crystal & space group & system & method & remark & result & experiment \\
\hline
niobium tungsten vanadium oxide (Nb$_{2}$WVO$_{8}$) & Cmm2, no. 35 & (010)-oriented surface, 6.8 Å thick film & HSE03 & not the ground state & magnetic moment per atom 0.25 μ_B/atom & - \\
α-mercurous molybdate & C2/c, no. 15 & - & LDA & - & conduction-band effective mass 0.60 mₑ & - \\
ordered SnS$_{0.5}$Se$_{0.5}$ & R$\bar{3}$m, no. 166 & - & PBE & - & theoretical E$_{gap}$ (HOMO-LUMO) 0.051 eV & - \\
thenardite (sodium sulfate) & - & (010)-oriented surface, 12.2 Å thick film & PBEsol & - & average nearest-neighbor distance 1.723 Å; separation of the film's two opposite outermost atomic planes 11.57 Å; minimum distance between any two atoms 1.472 Å & - \\
β-gallium(II) sulfide & P6$_{3}$/mmc, no. 194 & isolated sheet, number of layers: 3 & LDA & - & valence band maximum below the vacuum level 5.86 eV & GaS (P63/mmc): ionisation energy 6.5 eV (ultraviolet photoemission in ultrahigh vacuum) \\
ordered Ga$_{0.25}$Al$_{0.75}$As & P$\bar{3}$m1, no. 164 & - & PBEsol & - & lattice parameter along the a axis 3.733 Å; c-axis lattice parameter 12.11 Å & - \\
rock-salt potassium bromide & - & - & PBEsol & - & V/N 35.1 Å3/atom & volume 35.69 Å³/atom (diffraction) \\
titanium tin sulfide (TiSnS$_{4}$) & P2/m, no. 10 & isolated sheet, 1-layer slab & PBE+D3(BJ) & - & cleavage energy E$_{cl}$ 0.40 J m⁻² & - \\
C15 ZrV$_{2}$ & - & substitutional Ru impurity at the vanadium site (Ru$_\text{V}$), substituted fraction x = 1/16 & r2SCAN & - & ΔE$_{sub}$ -2.46 eV & - \\
rock-salt YS & Fm-3m & (001) surface, 16.6 Å film & PBE & - & vacuum work function 2.40 eV & - \\
tungsten molybdenum sulfide (W$_{2}$MoS$_{6}$) & Cm, no. 8 & isolated sheet, number of layers: 2 & PBE+D3(BJ) & - & cleavage energy E$_{cl}$ 0.56 J m⁻² & - \\
ordered W$_{0.5}$Mo$_{0.5}$GeSi & Cmmm, no. 65 & - & PBE & - & lattice parameter along the a axis 4.650 Å; b lattice parameter 8.077 Å; c-axis lattice parameter 4.638 Å; crystallographic density D$_{x}$ 9.175 g/cm3; average nearest-neighbor distance 2.644 Å; minimum distance between any two atoms 2.598 Å & - \\
strontium copper antimonide (SrCu$_{2}$Sb$_{2}$) & Cmme, no. 67 & - & r2SCAN & - & electronic density of states near the Fermi level (within about 0.4 eV) 0.275 states/eV per atom & - \\
intermetallic AgAl$_{6}$ & R$\bar{3}$, no. 148 & - & PET-MAD-S 1.6 (machine-learned potential) & - & elastic stiffness coefficient c$_{44}$ 40.01 GPa & - \\
GST & Cm, no. 8 & - & revTPSS & doubtful: it includes the strain energy of another functional's geometry & ΔE$_{f}$ -0.08 eV per atom & Ge2Sb2Te5 (layered tetradymite-like, P-3m1): formation enthalpy -96.16 kJ/mol, or -0.1107 eV/atom (298 K, silver-saturated, extrapolated from 455-505 K, EMF of galvanic cells) \\
ZnCdTe2 & P-4m2 & - & vdW-DF-cx & - & G$_{H}$ 17.36 GPa; aggregate Young's modulus Y (VRH) 46.65 GPa; energy of mixing ΔE$_{mix}$ (reference states: CdTe and ZnTe, both in space group F$\bar{4}$3m) 7.103 meV/atom; ν$_{VRH}$ 0.344; polycrystalline longitudinal sound velocity 3.603 km/s; transverse acoustic velocity v$_{T}$ in polycrystalline form 1.757 km/s & - \\